Computed values

compound & symmetry & case & theory & mean atomic volume [Å3/atom] & lab value \\
\hline
barium molybdenum sulfide BaMoS3 & P63/mmc & - & DFT-PBEsol & 22.0 & - \\
Sb2Te3 & R-3m & at 8 GPa & r2SCAN+D3(BJ) & 28.1 & Sb2Te3 (R-3m) at ambient pressure: volume = 31.97 Å³/atom (302 K, diffraction) \\
ordered W0.5Mo0.5 & R3 & ε_biax = -3.6% in the (10-10) plane & EAM (force field) & 15.9 & - \\
ordered Zn0.5Cd0.5Se0.75Te0.25 & Pmm2 & - & SevenNet-l3i5 (machine-learned potential) & 28.1 & - \\
palladium nickel germanide PdNiGe & Pmn21 & - & optB88-vdW & 14.1 & - \\
CsNaPb2I6 & P4/mmm & - & DFT-PBE & 52.6 & - \\
yttrium scandium aluminum oxide YScAl2O6 & P21/c & under 2.5 GPa pressure & PET-OMAD-S+D3(BJ) (machine-learned potential) & 10.9 & - \\
SrCaBi intermetallic & I4/mmm & - & SevenNet-0 (machine-learned potential) & 37.1 & - \\
PtCuAl4 intermetallic & Cmmm & - & DFT-PBEsol & 16.8 & - \\
zinc tin nitride (ZnSnN2) & P-6m2 & - & PBE+D3(BJ) & 14.8 & - \\
B2 AlPd & Pm-3m & +0.8% uniaxial strain along [110] & PET-OMAD-S (machine-learned potential) & 14.1 & - \\
PdNiAg2 & Pmmm & +0.8% biaxial strain in the (010) plane & SevenNet-l3i5 (machine-learned potential) & 15.9 & - \\